First-principles data

A substitutional germanium impurity at the aluminum site in Al2FeB6 (space group R-3m) (12.5% Ge doping) was studied in PBE, where its mean density of states in a window of roughly ±0.4 eV centred on E_F equals 0.217 states/eV per atom, its spin polarisation in the vicinity of the Fermi level equals 26.81 %, its net spin magnetic moment per cell equals 6.951 μB and its highest spin magnetic moment among all atomic sites equals 1.664 μB.

MgZnO2 (space group P-4m2) was studied in PBE, where its calculated largest gap near E_F equals 1.905 eV and its calculated HOMO-LUMO energy gap ΔE_HL equals 1.905 eV. In the lab, Mg0.5Zn0.5O (alloy) shows a band gap of 4.5 eV (film, metastable solid solution).

A (111) film of ScIr3 (about 9 Å thick, with Ti for the outermost Sc) was studied in r2SCAN, where its mean density of states in a window of roughly ±0.2 eV centred on E_F equals 1.073 states/eV per atom.

Within PET-MAD-S 1.6 (machine-learned potential), ZnHgTe2(11-20) surface (space group R3m) (4.5 Å thin film) is found to have a surface energy of 0.20 J/m2.

Within PBEsol, Zn2La (space group Imma) is found to have an a-axis lattice constant of 4.615 Å, a lattice parameter b of 7.530 Å, a lattice parameter c of 7.300 Å, a density of 7.060 g/cm^3, an average nearest-neighbor distance ⟨d_NN⟩ of 2.759 Å and a minimum nearest-neighbour distance of 2.585 Å. Measurements on it find a = 4.677, b = 7.615, c = 7.749 Å (diffraction, on the paper's own axes).

Within PBE, the (100) surface of GeSiO4 (space group Cmmm) (9.2 Å film) is found to have a CBM depth below vacuum of 5.42 eV.

Within PBEsol, monoclinic cobalt monogermanide(100) surface (space group C2/m) (11.4 Å thin film) is found to have an E_vac − E_F of 4.57 eV.

tetragonal molybdenum(IV) oxide(001) surface (6.4 Å thin film) was studied in PBEsol (remark: doubtful: a missing or small moment may come from starting with too little spin, or none), where its mean density of states in a window of roughly ±0.2 eV centred on E_F equals 0.308 states/eV per atom.

Within optB88-vdW, SnGeO4(100) surface (space group P-421m) (9.2 Å thin film) (remark: doubtful: it includes the strain energy of another functional's geometry) is found to have a surface energy of 1.10 J/m2.

Neutral xenon at an interstitial site in CuNaSe (space group P4/nmm) (relative to the pure elements, supercell of 24 atoms) was studied in PBEsol, where its E_f equals 4.96 eV.

Within MACE-MPA-0+D3(BJ) (machine-learned potential), an ultrathin sheet of BiSbSe2Te (space group C2/m) (2-layer slab) is found to have a cleavage energy of 0.39 J/m2.

TiSiN2O (space group Cm) was studied in PBE+U, where its electron effective mass m* equals 2.01 m0.

Within PBEsol, B1 potassium fluoride is found to have an atomic volume of 18.6 A^3/atom. Measurements on KF (Fm-3m) find a volume of 19.11 Å³/atom (diffraction).

In3AlTi12N4 (space group Im-3m) was studied in PBEsol, where its mean density of states in a window of roughly ±0.4 eV centred on E_F equals 1.019 states/eV per atom.

Within PBEsol, AlGaAs2(11-20) surface (space group P3m1) (6.0 Å thin film) is found to have a surface energy of 0.72 J/m2.

Within HSE06@PBE, AlInGaN3 (space group C2/m) is found to have a calculated E_gap of 2.56 eV.